{"formula": "Y2Sc2GaN5", "sg": "R3m", "case": "neutral Sc vacancy (site 2 of 2), 30-atom cell", "xc": "PBEsol", "remark": "doubtful: the moment doesn't fit the electron count, so bands are partly filled on this k-mesh", "net magnetic moment of the simulation cell (spin only) [μB]": 1.883, "maximum local spin moment [μB]": 0.236}
{"formula": "Cu₂MgO₃", "sg": "Pmmn, orthorhombic", "xc": "BEEF-vdW", "N(E) within ~0.4 eV of EF [states/eV per atom]": 0.362}
{"formula": "YNi2Al3", "sg": "P6/mmm", "xc": "r2SCAN+rVV10", "N(E) within ~0.4 eV of EF [states/eV per atom]": 0.429}
{"formula": "NbHfCN", "sg": "P3m1, trigonal", "case": "(11-20) facet, 4.7 Å film", "xc": "r2SCAN+SOC", "remark": "doubtful: it includes the strain energy of another functional's geometry", "surface energy per unit area [J m-2]": 3.04}
{"formula": "Ru2Ir2CuAl3", "sg": "R-3m", "case": "(10-10) surface, 4.9 Å film", "xc": "PBEsol", "N(E) within ~0.2 eV of EF [states/eV per atom]": 1.286}
{"formula": "PbHfO3", "sg": "P21/m", "case": "(010) surface, 6.9 Å film", "xc": "HSEsol", "theoretical Eg (direct) [eV]": 4.189, "experiment": "bulk PbHfO3 (perovskite, Pbam): band gap 3.4 eV (optical measurement)"}
{"formula": "SnGeSb₄Te₈", "sg": "C2/m, monoclinic", "case": "isolated sheet, 2 layers", "xc": "rev-vdW-DF2", "harmonic mean of the directional hole effective masses [mₑ]": 0.443}
{"formula": "Ga₂ZnCuRh₄", "sg": "P4/mmm, tetragonal", "case": "Zn(Rh) (q = 0) center, 32-atom cell, from the pure elements", "xc": "HSE06", "remark": "doubtful: it includes the strain energy of another functional's geometry", "E_form [eV]": 0.44}
{"formula": "AlV₄MgC₂", "sg": "P-6m2, hexagonal", "case": "Vac(Al) (q = 0) center, 32-atom cell, from the pure elements", "xc": "optB88-vdW", "remark": "doubtful: it includes the strain energy of another functional's geometry", "E_form [eV]": 2.83}
{"formula": "Zn₂Ca₃Ge₄", "sg": "C2/m, monoclinic", "case": "(110) facet, 11.7 Å film", "xc": "HSE06", "theoretical bandgap energy [eV]": 0.00}
{"formula": "Ge₃C₂", "sg": "I-4m2, tetragonal", "case": "In(Ge) center (site 1 of 4), 16.7% In", "xc": "r2SCAN", "lattice parameter a [Å]": 3.368, "c-axis lattice parameter [Å]": 25.67, "mean distance between the dopant and its 4 nearest neighbours [Å]": 2.226, "volume change per atom [%]": 6.214}
{"formula": "Cs2AgCuO4", "sg": "Amm2", "case": "(010) surface, 7.8 Å film", "xc": "PBEsol", "surface energy per unit area [J m-2]": 0.19}
{"formula": "Ga₅InSr₃Ba₂", "sg": "P-6m2, hexagonal", "case": "La(Sr) center (14-fold site), 1 in 12", "xc": "PET-MAD-S 1.6 (machine-learned potential)", "substitutional energy [eV]": -0.31}
{"formula": "Sn₄Ir₃", "sg": "P-1, triclinic", "xc": "PBEsol", "N(E) within ~0.4 eV of EF [states/eV per atom]": 0.537}
{"formula": "PtTiSnSe₆", "sg": "P312, trigonal", "xc": "MVS", "theoretical bandgap energy [eV]": 0.49}
{"formula": "Mo₃ZrS₇Te", "sg": "P3m1, trigonal", "xc": "TASK", "N(E) within ~0.4 eV of EF [states/eV per atom]": 0.155}
{"formula": "RbIF", "sg": "I4/mmm, tetragonal", "case": "(101) facet, 8.1 Å film", "xc": "LDA", "theoretical Eg (direct) [eV]": 1.366}
{"formula": "CaRb₂Br₄", "sg": "C2/m, monoclinic", "case": "(100) facet, 12.2 Å film", "xc": "HSE06", "electron affinity [eV]": 1.43}
{"formula": "V₅Se₄", "sg": "I4/m, tetragonal", "case": "Si(V) center (12-fold site), 1 in 15", "xc": "HSE06", "N(E) within ~0.4 eV of EF [states/eV per atom]": 0.292}
{"formula": "MoSTe", "sg": "Pmmn", "xc": "sX-LDA", "theoretical Eg (direct) [eV]": 1.169}
{"formula": "Pt₂HfS₃Se₃", "sg": "Cm, monoclinic", "case": "isolated sheet, 1 layer", "xc": "rVV10", "harmonic mean of the directional hole effective masses [mₑ]": 0.241}
{"formula": "Au6GeBi2", "sg": "P-3", "case": "Mg substituting for Bi, 1 in 6", "xc": "HSE06", "substitutional energy [eV]": -1.16}
{"formula": "ZnTe", "case": "Rh(Zn) center, 1 in 16", "xc": "r2SCAN+rVV10", "net magnetic moment of the simulation cell (spin only) [μB]": 3, "maximum local spin moment [μB]": 1.526}
{"formula": "Sn2GeTe2Se2", "sg": "C2/m", "xc": "AM05", "remark": "doubtful: it includes the strain energy of another functional's geometry", "ΔEf [eV per atom]": -0.21}
{"formula": "ZnCd₃Se₃Te", "sg": "Pm, monoclinic", "case": "Zn(Cd) (q = 0) center (site 1 of 3), 32-atom cell", "xc": "PBEsol", "theoretical largest gap near EF [eV]": 0.568, "theoretical HOMO-LUMO energy gap ΔEHL [eV]": 0.568}
{"formula": "Co₂Mn", "sg": "Cmcm, orthorhombic", "xc": "r2SCAN", "minimum optical phonon frequency ω_min at the Γ point (imaginary modes negative) [1/cm]": 151.7}
{"formula": "Ti3Ir2CuGaAl2", "sg": "Amm2", "case": "(010) surface, 18.6 Å film", "xc": "HSE12s", "N(E) within ~0.2 eV of EF [states/eV per atom]": 0.392}
{"formula": "Ge₃Si", "sg": "C2, monoclinic", "case": "Ga(Si) center (next to 3 Ge and 1 Si), 1 in 6", "xc": "optB88-vdW", "remark": "doubtful: it includes the strain energy of another functional's geometry", "substitutional energy [eV]": 0.24}
{"formula": "TiYSi₂O₇", "sg": "C2, monoclinic", "case": "H(O) center (site 2 of 4), 7.14% H", "xc": "HSE06", "theoretical largest gap near EF [eV]": 2.456, "theoretical HOMO-LUMO energy gap ΔEHL [eV]": 1.387, "net magnetic moment of the simulation cell (spin only) [μB]": 3, "maximum local spin moment [μB]": 1.306}
{"formula": "AlIn₄P₃As₂", "sg": "Imm2, orthorhombic", "xc": "evGW@r2SCAN", "theoretical bandgap energy [eV]": 1.51}
{"formula": "kesterite Cu2ZnSnSe4", "sg": "I-4", "case": "Bi substituting for Sn, 1 in 4", "xc": "OFR2", "remark": "doubtful: it includes the strain energy of another functional's geometry", "substitutional energy [eV]": 0.91}
{"formula": "In4P2AsSb", "sg": "Cm", "case": "Ge substituting for As (site 2 of 2), 1 in 6", "xc": "r2SCAN", "lattice parameter a [Å]": 7.460, "unit-cell edge length b [Å]": 4.311, "c-axis lattice parameter [Å]": 28.59, "mean distance between the dopant and its 4 nearest neighbours [Å]": 2.594, "volume change per atom [%]": -0.198}